First-principles data

Crystal; Symmetry; System; Method; Result; lab value
Rh2O3(III)-type In2O3; -; -; PBE; "cell parameter a 5.585 Å; lattice parameter b 5.775 Å; c 16.16 Å; mass density 7.077 g cm⁻³; average nearest-neighbor distance ⟨dNN⟩ 2.154 Å; minimum pair distance r_min around In sites 2.136 Å"; In2O3 (cubic, Ia-3): density = 7.18 g/cm³ (298 K)
Cr3Ni9Al4; #123; -; PBE; E_f -0.3 eV/atom; -
SrAg2Si2; #139; under 1 GPa pressure; LDA; near-Fermi-level density of states (DOS, window half-width ≈ 0.2 eV) 0.280 states/eV per atom; -
WMo; Cmmm; +2% biaxial strain in the (100) plane; PBEsol; "DOS at EF 0.521 states/eV per atom; average Fermi velocity 7.766 10⁵ m/s; strain energy 21.46 meV atom⁻¹; half-trace of the in-plane stress tensor (compression negative) 11.04 GPa"; -
Zr2Ta3N5; #139; -; PET-OMat-S (machine-learned potential); E_f -1.3 eV/atom; -
ZrSnS3Se; #156; biaxially strained by +1.5% in the (0001) plane; r2SCAN+D3(BJ); out-of-plane strain ε⊥ for the (0001) orientation -0.982 %; -
Ge4Te3Se; #160; -; PBE; mean atomic volume 28 A^3/atom; -
WMoN2; #194; -; LDA; mean atomic volume 10 A^3/atom; -
Cu2NiWO6; #146; -; PBEsol; "cell parameter a 5.048 Å; c 13.80 Å; mass density 7.618 g cm⁻³; average nearest-neighbor distance ⟨dNN⟩ 1.934 Å"; -
Nb4WCN4; P3m1; -; PBE; near-Fermi-level density of states (DOS, window half-width ≈ 0.2 eV) 0.216 states/eV per atom; -
ZrTiSe4; #125; -; PBE; mean atomic volume 23 A^3/atom; ZrTiSe4 (P2/m): volume = 23.13 Å³/atom (diffraction)
YTlBr4; #65; under uniaxial strain of +2.25% in the [001] direction, other dimensions fixed; LDA; "strain energy 1.913 meV atom⁻¹; uniaxial normal stress (compression negative) 0.853 GPa"; -
LiOs2AgO6; #155; -; PBEsol; mean atomic volume 11 A^3/atom; -
SnSi5C6; P3m1; -; GW (G₀W₀@PBEsol); calculated band gap 1.4 eV; -
HfTiN; #6; -; r2SCAN; calculated band gap 0.0 eV; -
Ge3Si5; #8; -; PBEsol; harmonic mean of the directional hole effective masses 0.146 m_0; -